1. Li1 P1 Sn1 in R3m, rhombohedral: r2SCAN magnetic moment 0.00 μB per atom
2. Cd1 O9 Sr3 Zn5 in Cc, monoclinic: r2SCAN largest coupling of a longitudinal thickness vibration 12.0 %, largest longitudinal piezoelectric strain coefficient 23.5 pC/N, largest longitudinal piezoelectric stress coefficient 1.43 C/m², largest transverse coefficient e31,f of a clamped film 1.62 C/m², largest longitudinal piezoelectric voltage coefficient 152.8 mV m/N, largest harvesting figure e31,f²/ε 22.0 GPa
3. Os2 W1 Zn1 in Fm$\bar{3}$m, cubic: r2SCAN volume 14.4 Å³ per atom
4. Sb3 Ti1 Y2 in R$\bar{3}$m, rhombohedral: PBEsol phonon-limited resistivity at 300 K along the best direction 40.88 μΩ cm, ratio of the highest to the lowest resistivity by direction 1.36, phonon-limited resistivity at 77 K by Ziman's formula 7.21 μΩ cm, rise of the phonon-limited resistivity with temperature at 300 K 0.36 % per K, Drude lifetime of the electrons at 300 K 14.7 fs, plasma energy in PBEsol 2.73 eV
5. Ag1 F3 Zn1 in R$\bar{3}$c, rhombohedral: HSE06 formation energy -1.94 eV per atom
6. Ge1 S2 Se2 Zn2 in Fmm2, orthorhombic: r2SCAN theoretical Kane energy of the transition across the least direct gap 5.84 eV
7. Ba1 Rh1 Si1 in Pnma, orthorhombic: r2SCAN volume 27.6 Å³ per atom
8. Ge1 P1 S1 in C2, monoclinic: r2SCAN+rVV10 hole mass in the heaviest direction 3.90 mₑ, holes' distance to the next band at their edge 0.74 eV, electrons' least distance to the next band, among the states near their edge 0.58 eV, holes' least distance to the next band, among the states near their edge 0.26 eV, mean hole mass within the layers 1.59 mₑ
9. Na1 Tl3 in Pm$\bar{3}$m, cubic: r2SCAN highest vibration at Γ, without the longitudinal shift 136 cm⁻¹, lowest optical vibration 40 cm⁻¹, frequency of Na in step with its own copies 130 cm⁻¹
10. CsSnBr3 in Cmcm: HSE06 theoretical band gap 2.57 eV
11. beryllium metaphosphate in C222$_{1}$, orthorhombic: a learned potential, on a structure that the potential relaxed and DFT didn't volume by a learned potential, on a structure that it relaxed and DFT didn't 13.56 Å³ per atom, formation energy by a learned potential, on a structure that it relaxed and DFT didn't -2.628 eV per atom, energy above rivals by a learned potential, on a structure that it relaxed and DFT didn't 19 meV per atom; vs expt.: BeP2O6 (P21/c): volume 11.51 Å³/atom (diffraction)
12. As1 Au1 Na2 in Cmcm, orthorhombic: DD-r2SCANH with spin-orbit coupling excess of the least direct gap over the band gap by DD-r2SCANH 0.16 eV
13. ScSbF6 in R-3: r2SCAN bulk modulus 8 GPa
14. Nb3S4 in P63/m: r2SCAN volume 19.5 Å³ per atom
15. B1 C7 Ca1 in P$\bar{6}$m2, hexagonal, wavelength: 633, thickness: 10: PBEsol, for the best-conducting or the mean polarisation energy of the lowest plasmon for the best-conducting or the mean polarisation 1.82 eV
16. LiMgSb in Pnma: r2SCAN+rVV10 static dielectric constant 22.3